First-principles data

Calculations on the indium gallium phosphide InGa7P8 (#160) with HSE12s yield a computed minimum direct band gap of 2.037 eV.
With PBEsol, we obtain for Ba2AuO2Cl (#166) (-1% biaxial strain parallel to (11-20)) a computed minimum direct band gap of 2.195 eV.
Calculations on MgZn2CdS2Se2 (#6) with optB86b-vdW yield a computed minimum direct band gap of 1.419 eV.
Measurements on LiO (P63/mmc) at ambient pressure find an optical gap of 3.0 eV (powder, 295 K, UV/Vis diffuse reflectance). Calculations on lithium peroxide (#187) (P = 8 GPa) with HSE06 yield a computed minimum direct band gap of 4.463 eV.